Mo2N (P6_3/mmc, #194) by DFT-HSE06 → volume per atom 11.8 A^3/atom; vs measured: Mo2N (I41/amd): volume = 11.76 Å³/atom (diffraction)